Simulation summary

LDA gives 4Hb-TaS2 (P6_3/mmc) an average DOS within approximately ±0.4 eV of the Fermi level of 0.505 states/eV per atom. M06-SX predicts that SnSb2O6 (C2/c) (-2.4% biaxial strain in the (001) plane, other dimensions held) has a theoretical smallest direct gap of 0.801 eV. HSE predicts that Sr2PtGe (R3m) has a K_0 of 22 GPa. GGA-PBEsol predicts that Rh2AgGe (P4/mmm) (P4/mmm-ordered, unlike-pair fraction 33%) has a cell volume per atom of 14 Å³ per atom. TM gives CuAlF5 (Immm) a largest atomic spin magnetic moment of 0.801 Bohr magnetons. r²SCAN predicts that NiCr2TiO6 (R3) has a hole effective mass (harmonic mean over directions) of 4.253 m₀, a Voigt–Reuss–Hill shear modulus of 104.8 GPa, a polycrystalline Young's modulus (Hill) of 271.7 GPa, a C11 of 365.2 GPa, a C12 of 161.9 GPa and a C13 of 157.0 GPa. SevenNet-0 (machine-learned potential) predicts that Ga5Al3N4Sb4 (R3m) has a cell volume per atom of 18 Å³ per atom. GGA-PBEsol gives PtNi6Au (P4/mmm) ((001)-plane biaxial strain: -2.25%) (remark: doubtful) a strain energy per atom of 11.13 meV per atom. PET-OMat-S (machine-learned potential) gives Mg4BC (P-3m1) (P-3m1-ordered, unlike-pair fraction 100%) a K_0 of 70 GPa. PET-OMat-S (machine-learned potential) predicts that AuSn2Bi (P2_1/m) (remark: without LO-TO splitting) has a top zone-centre optical mode of 116 cm^-1. HSE predicts that PdNiGe2 (P4mm) (remark: doubtful: it includes the strain energy of another functional's geometry) has a formation energy per atom of -0.3 eV/atom. r²SCAN predicts that Zr2CoGe2 (C2/m) (under 10 GPa pressure) has an average DOS within approximately ±0.2 eV of the Fermi level of 0.535 states/eV per atom. MS-B86bl gives In2AlSe4 (I-4) an average DOS within approximately ±0.2 eV of the Fermi level of 0.341 states/eV per atom. In experiments on unstrained AlAs (zincblende, F-43m), the smallest direct gap is 3.14 eV (300 K, transmission). GLLB-SC predicts that zinc-blende AlAs (F-43m) (-3% biaxial strain in the (001) plane, other dimensions held) has a theoretical smallest direct gap of 3.591 eV. As measured, Cr2B (I4/mcm) has a volume of 9.67 Å³/atom (diffraction). GGA-PBEsol gives Cr2B (Fddd) a cell volume per atom of 9 Å³ per atom. r²SCAN predicts that Hf2V3Rh (R-3m) (+1% biaxial strain in the (0001) plane) has an a-axis length of 5.184 Å, a c lattice constant of 12.59 Å, a crystallographic density D_x of 10.42 g/cm³, an avg. NN distance r_NN of 2.725 Å, a d_min(Hf–first shell) of 3.020 Å and a maximum distance from Hf to its first-shell neighbors of 3.172 Å.